DFT results

Compound	Space group	System	Method	Remark	Result	experiment
Cu₂GaRh	P4/mmm, #123	+3% uniaxial strain along [110]	DFT-PBEsol	without LO-TO splitting	highest zone-center phonon 248 cm⁻¹	-
As₂Be₂LiNa	P-3m1, #164	-	DFT-PBEsol	-	elastic constant C13 14.08 GPa; elastic constant C33 45.02 GPa; elastic constant C44 20.47 GPa; Poisson's ratio (Hill average) 0.198; longitudinal speed of sound in a polycrystal 5.449 km/s; transverse speed of sound in a polycrystal 3.343 km/s	-
ω-Nb	P6/mmm	+3% uniaxial strain along [1-100]	WC	-	computed band gap 0.0 eV	unstrained Nb (Im-3m): band gap 0 eV (a metal, no gap)
Co5NiPt3	P31m	-	DFT-r2SCAN	doubtful: the result may have an error that comes from the set-up or the analysis	highest zone-centre vibration of the computed cell 287.1 cm⁻¹	-
ordered Mg₀.₈Zn₀.₂Se	R3m, #160	-	PET-MAD-S 1.6 (machine-learned potential)	-	formation energy -1.3 eV per atom	-
CuMgSe₄Zn₂	I-42m, #121	-	HISS	-	computed band gap 0.0 eV	-
C54 TiSi2	Fddd	-1.2% uniaxial strain along [001]	SCAN+rVV10	doubtful	energy relative to the unstrained cell 2.205 meV/atom	-
AuSc₂Zn	Fm-3m, #225	-	r2SCAN+SOC	-	volume 19 Å³ per atom	-
Y3Co2Ga	P4/mmm	-0.75% biaxial strain in the (001) plane	r2SCAN+rVV10	-	computed band gap 0.0 eV	-
Al₆HfY	P-6m2, #187	-	DFT-PBEsol	-	volume 18 Å³ per atom	-
Ag₂BaLaSn₂	P-3m1, #164	-	DFT-PBEsol	-	computed band gap 0.0 eV	-
O₃W	P4/nmm, #129	-2.4% biaxial strain in the (100) plane	MS-PBEl	-	volume 14 Å³ per atom	unstrained O3W (P4/nmm): volume 13.83 Å³/atom (diffraction)
Zr4SnPN2	P-6m2	-	MACE-MPA-0 (machine-learned potential)	-	volume 16 Å³ per atom	-
K3ScCl6	R-3	-	MACE-MPA-0 (machine-learned potential)	-	volume 32 Å³ per atom	-
CdRh2Sn	Fm-3m	-	DFT-HSE06	-	formation energy -0.5 eV per atom	-
CaAl2SeTe3	P1	-	HISS+SOC	-	electron effective mass 0.62 electron masses	-